We ran MACE-MPA-0 (machine-learned potential) on GaAl4As5 [Imm2] and found that its enthalpy of formation is -0.46 eV per atom.

We ran PET-OMat-S (machine-learned potential) on MgCdCo4O6 [P3m1] (+2.25% biaxial strain in the (0001) plane) and found that its V/N is 13.3 Å³ per atom.

We ran GFN1-xTB (tight binding) on Ge1 Si7 [#115] and found that its elastic constant C<sub>33</sub> is 125.6 GPa, its elastic constant C<sub>44</sub> is 54.89 GPa, its Poisson's ratio (Hill) is 0.272, its empirically predicted hardness H<sub>V</sub> is 6.746 GPa, its polycrystalline longitudinal sound velocity is 7.537 km/s and its aggregate shear-wave velocity V<sub>S</sub> is 4.217 km/s.

We ran r2SCAN on KAlCrO4 [Imm2] and found that its magnetic moment is 0.28 μ_B/atom.

We ran PBEsol on LiOsO3 [R-3c] and found that its elastic constant C<sub>33</sub> is 229.9 GPa and its elastic constant C<sub>44</sub> is 115.1 GPa.

We ran HSE06@PBE on vacancy-ordered double perovskite Rb2SeBr6 [Fm-3m] and found that its calculated E<sub>g</sub> is 2.63 eV.

We ran PBE+D3(BJ) on Fe1 P1 Se3 [#148] (at 3 GPa) (remark: doubtful) and found that its V/N is 17.5 Å³ per atom. Experiment gives Fe1 P1 Se3 (R3) at ambient pressure a volume of 22.43 Å³/atom (diffraction).

When PbSrTi2O6 [P4mm] (-1.5% uniaxial strain along [110]) is calculated with PBE (remark: doubtful), the c is 8.389 Å.